Benchmark for Pb2V3O9 (P1)

Volume
- calculated, r²SCAN+U: 13.64 Å³/atom
- lab: 13.55 Å³/atom (293 K, diffraction)